First-principles data

## BiPd (P63/mmc, No. 194), neutral antisite Pd on the Bi sublattice, 32-atom cell, Pd-rich
PET-MAD-S 1.6 (machine-learned potential) results
formation enthalpy: 0.63 eV

## Ga3Al3NAs5 (Pmm2, No. 25), neutral Al vacancy (site 3 of 3), 24-atom cell, from the pure elements
SevenNet-l3i5 (machine-learned potential) results
formation enthalpy: 2.52 eV

## SiGe (R-3m, No. 166), (0001) facet, 6.4 Å film, hydrogen-capped
HSE06@PBE results
conduction band minimum below the vacuum level: 2.99 eV

## AsP (R3m), (11-20) surface, 9.1 Å film
LDA results
remark: doubtful: it includes the strain energy of another functional's geometry
specific surface energy: 0.72 J/m²

## GdBi2O4I (P4/mmm, No. 123)
MACE-MPA-0 (machine-learned potential) results
V/N: 19.1 Å3/atom
observed: volume 18.45 Å³/atom (diffraction)

## BAs (P63/mmc, No. 194), freestanding sheet, 1 layer
rev-vdW-DF2 results
VBM depth below vacuum: 5.06 eV

## Sc4InN5 (R-3m, No. 166)
PBE results
a: 3.231 Å
c-axis lattice parameter: 39.28 Å

## YAl2Sc4N7 (C2/m, No. 12)
PBE results
V/N: 11.2 Å3/atom

## antifluorite Na2Te
PBEsol results
formation energy per atom: -0.90 eV per atom
observed: formation enthalpy -1.214 eV/atom (298 K)

## MgZnGe2O6 (R3, No. 146)
PBEsol results
V/N: 9.9 Å3/atom

## anosovite-type Ta3N5, (001) facet, 5.1 Å film
LDA results
remark: doubtful: it includes the strain energy of another functional's geometry
specific surface energy: 2.39 J/m²

## As2S3, neutral As vacancy (site 3 of 4) in a sheet, 20-atom cell, S-rich
PBEsol results
remark: doubtful
formation enthalpy: 1.11 eV

## Ge6Si (P1, No. 1), Al replacing Ge (site 1 of 12), 1 in 24
optB88-vdW results
computed energy gap between occupied and unoccupied states: 0.000 eV

## Hf2ZrTiO8 (P-42m, No. 111), neutral Hf vacancy, 24-atom cell
HSE06 results
computed maximum bandgap in the neighbourhood of the Fermi energy: 3.005 eV
computed energy gap between occupied and unoccupied states: 0.168 eV
net spin magnetization integrated over the cell: 0.000 μB
largest local spin magnetic moment μ_spin: 0.378 μB

## AlH3 (Pnnm, No. 58), (010) facet, 7.4 Å film
r2SCAN results
VBM depth below vacuum: 7.34 eV

## BeHg2Zn (P21, No. 4), (001) facet, 18.8 Å film
PBEsol results
mean density of states in a window of roughly ±0.2 eV centred on E_F: 0.311 states/eV per atom